orthorhombic Zr2Ni2Sn (Cmmm, No. 65), +0.75% biaxial strain parallel to (010) by PBEsol → volume per atom 17.3 Å³ per atom [lab value: unstrained Zr2Ni2Sn (P4/mbm): volume = 17.05 Å³/atom (diffraction)]
V3MoSi2 (Cmmm) by PBEsol → min. optical phonon freq. at Γ (imag. as negative) 127.1 cm-1
Ta2NbN3 (P-62c) by r2SCAN → E_f -1.35 eV atom⁻¹
monoclinic Ti3TaAl4 (C2/m, No. 12) by r2SCAN+SOC → E_f -0.42 eV atom⁻¹
tetragonal AgAlTe2 (P-4m2, No. 115) by HSE06 → CBM effective mass 0.15 m_0
Sc3Pb (P63/mmc) by PET-OMat-S (machine-learned potential) (remark: without LO-TO splitting) → ω_max(Γ) 222 cm-1
Ba4As (Pm-3m) by SevenNet-0 (machine-learned potential) → shear modulus (VRH average) 7.11 GPa, VRH-averaged elastic modulus E 20.18 GPa, C11 50.84 GPa, C12 37.30 GPa, C44 7.34 GPa, ν_H 0.420
tetragonal Sc3AgAl2 (P4/mmm, No. 123) by LDA → E_f -0.44 eV atom⁻¹
tetragonal ordered Hf0.5Zr0.5Cu (P4mm, No. 99) by PBEsol → E_f -0.15 eV atom⁻¹
hexagonal Zr6PtSi2 (P-62m, No. 189) by PET-MAD-S 1.6 (machine-learned potential) → K_0 114 GPa
orthorhombic Ba2SiS4 (Ama2, No. 40), in the unit cell of Sr2SiS4 by HSE06 → calculated direct gap E_g,dir 4.128 eV
trigonal MgLuAu2Zn2 (P-3m1, No. 164) by revTPSS → E_f -0.53 eV atom⁻¹
orthorhombic CrCu5 (Cmmm, No. 65) by PET-OMat-S (machine-learned potential) → Debye temperature (elastic) 351.5 K
rhombohedral ordered PbMgS1.5Se0.5 (R-3m, No. 166), in the unit cell of Pb2Cd2S3Se by PBEsol (remark: without LO-TO splitting) → ω_max(Γ) 303 cm-1
tetragonal Ti5S4 (I4/m, No. 87) by LDA → DOS within ~0.4 eV of E_F 0.769 states/eV per atom
tetragonal Rh4TiAl5 (P4/mmm, No. 123) by PBEsol → room-temperature resistivity 15.9 uOhm cm
tetragonal Ba2Ca6Zn3Ag (I4mm, No. 107) by HSE06 → E_f -0.13 eV atom⁻¹
rhombohedral NaBaCaAgBr6 (R3, No. 146) by PET-OMat-S (machine-learned potential) → volume per atom 34.1 Å³ per atom
orthorhombic HfAu4Si (Cmmm, No. 65) by HSE03 → DOS within ~0.2 eV of E_F 0.159 states/eV per atom
foordite (SnNb2O6), -1.5% biaxial strain parallel to (001) by r2SCAN → min. optical phonon freq. at Γ (imag. as negative) 53.22 cm-1, mean clamped-ion dielectric constant 6.298, static refractive index n(0) averaged over directions 2.510
rhombohedral CaPS3 (R-3, No. 148) by LDA → K_0 31 GPa
Al4Te4BrClI2 (P1) by r2SCAN+D3(BJ)-ATM → calculated band gap 2.22 eV
tetragonal ordered Mg0.8Hg0.2O (I4/m, No. 87) by PBEsol → C33 249.2 GPa, C44 99.67 GPa, ν_H 0.271, longitudinal wave velocity of the polycrystalline aggregate 6.593 km/s, polycrystalline shear wave velocity 3.695 km/s, Debye temperature (elastic) 558.9 K
rhombohedral Au2CuZn4 (R-3m, No. 166) by PET-MAD-S 1.6 (machine-learned potential) → C44 12.88 GPa, ν_H 0.437, longitudinal wave velocity of the polycrystalline aggregate 3.260 km/s, polycrystalline shear wave velocity 1.093 km/s, Debye temperature (elastic) 147.3 K